Computed values

At the DD-r²SCANH level, vaterite CaCO3 (Ama2 model) shows a calculated lowest direct band-gap energy E_dir of 9.350 eV.
In the lab, unstrained InAgSe2 (chalcopyrite, I-42d) shows a band gap of 1.24 eV (300 K). According to HSE06, InAgSe2 [P2/m] (on the lattice of YAgSe2) has a calculated lowest direct band-gap energy E_dir of 0.476 eV.
According to TM, MgLuNO [P4/mmm, No. 123] (constrained to the MgScNO lattice) has a calculated lowest direct band-gap energy E_dir of 0.348 eV.
At the PBEsol level, YO2 [C2/m, No. 12] (constrained to the LuO2 lattice) shows a calculated lowest direct band-gap energy E_dir of 3.943 eV.
At the SG4 level, SrCaAl2Si2O8F2 [C2, No. 5] shows a calculated lowest direct band-gap energy E_dir of 5.233 eV.
According to DD-RSH-CAM, ordered Hf0.75Ti0.25S2 [C2/m, No. 12] has a calculated lowest direct band-gap energy E_dir of 0.912 eV.
In the lab, unstrained Cu2O (Pn-3m) shows a band gap of 2.02 eV. According to PBEsol, cuprite Cu2O (biaxial ε∥ = -1.5%, (111) plane) has a calculated lowest direct band-gap energy E_dir of 0.515 eV.
At the DD-PBE0 level, FrRb2TaO4 [I-42m, No. 121] (biaxial ε∥ = +1%, (001) plane) shows a calculated lowest direct band-gap energy E_dir of 6.580 eV.
At the B1WC level, RbKO2 [C2/c] (+0.75% uniaxial strain along [001]) shows a calculated lowest direct band-gap energy E_dir of 3.685 eV.
According to HSE06, K2BaTa2O7 [I4/mmm, No. 139] (at 4 GPa) has a calculated lowest direct band-gap energy E_dir of 3.966 eV.
According to LC-ωPBE+SOC, RbMg4Sb3 [P4/mmm] (at 2 GPa) has a calculated lowest direct band-gap energy E_dir of 5.089 eV.
At the DD-r²SCANH level, SrSnF6 [Fm-3m] shows a calculated lowest direct band-gap energy E_dir of 12.88 eV.
Experiment gives unstrained TiO2 (anatase, I41/amd) a smallest direct gap of 3.5 eV. According to PBEsol, baddeleyite-type TiO2 [P21/c] (+1.5% shear strain between [100] and [010]) has a calculated lowest direct band-gap energy E_dir of 2.314 eV.
According to r2SCAN, GaCl2Br [C2/m, No. 12] (at 1.5 GPa) has a calculated lowest direct band-gap energy E_dir of 4.224 eV.
According to r²SCAN+rVV10, Co2SbAsS2 [P2_1, No. 4] has a calculated lowest direct band-gap energy E_dir of 0.962 eV.
At the LDA level, MgAg2SnS4 [I-4, No. 82] shows a calculated lowest direct band-gap energy E_dir of 0.621 eV.
At the HSE06 level, SrMg2As2 [P-3m1, No. 164] shows a calculated lowest direct band-gap energy E_dir of 2.345 eV.
At the HSE06 level, CuAl3As2S2 [P-4m2] shows a calculated lowest direct band-gap energy E_dir of 2.330 eV.
At the DD-PBE0 level, TlPN2 [Fd-3m, No. 227] shows a calculated lowest direct band-gap energy E_dir of 1.942 eV.
According to sX-LDA, CdHgSeTe [Pm] (-0.8% uniaxial strain along [001]) has a calculated lowest direct band-gap energy E_dir of 0.301 eV.
At the r2SCAN level, HfTi2GeO8 [Cmmm, No. 65] (constrained to the HfSn2GeO8 lattice) shows a calculated lowest direct band-gap energy E_dir of 2.085 eV.
At the PBEsol level, LuScV2O8 [I-4m2] shows a calculated lowest direct band-gap energy E_dir of 2.745 eV.
According to HSE06+D3(BJ), ordered Cd0.25Hg0.75O [Pm, No. 6] (biaxial ε∥ = +2%, (010) plane) has a calculated lowest direct band-gap energy E_dir of 2.167 eV, an elastic strain energy of 5.386 meV/atom and a mean in-plane stress (negative in compression) of 2.654 GPa.
According to HLE16, CuHg2BS4 [I-4, No. 82] has a calculated lowest direct band-gap energy E_dir of 1.112 eV.
According to HSE06, half-Heusler NaCdAs has a calculated lowest direct band-gap energy E_dir of 0.260 eV.
Experimentally, unstrained ZnO (P63mc) has a band gap of 3.2 eV (bulk). At the TASK level, ZnO (biaxial ε∥ = -2.25%, (10-10) plane) shows a calculated lowest direct band-gap energy E_dir of 2.119 eV.
At the HSE06+D3(BJ) level, Mo3S3Se2Te [Cm] (+1.5% biaxial strain in the (001) plane, other dimensions held) shows a calculated lowest direct band-gap energy E_dir of 1.688 eV, an elastic strain energy of 7.146 meV/atom and a mean in-plane stress (negative in compression) of 3.966 GPa.
Experiment gives unstrained HfO2 (monoclinic, P21/c) a smallest direct gap of 5.61 eV (powder, 300 K, diffuse reflectance). According to HISS+SOC, HfO2 [Pmn2_1, No. 31] (shear strain of +2.25% between the [100] and [010] directions) has a calculated lowest direct band-gap energy E_dir of 6.513 eV.
At the DD-r²SCANH level, calcite-type MgCO3 (at 15 GPa) shows a calculated lowest direct band-gap energy E_dir of 9.816 eV.
According to HSE06, AgLu2AsSe2 [I-4m2, No. 119] (constrained to the AgIn2AsSe2 lattice) has a calculated lowest direct band-gap energy E_dir of 2.521 eV.
At the LDA level, YBiO2I2 [P4mm, No. 99] shows a calculated lowest direct band-gap energy E_dir of 2.199 eV.
In experiments on BN (hexagonal (h-BN), P63/mmc), the smallest direct gap is 6.4 eV (film, 300 K, photocurrent spectroscopy). According to r2SCAN, BN [Fmm2, No. 42] (biaxial ε∥ = +2%, (010) plane) has a calculated lowest direct band-gap energy E_dir of 5.036 eV.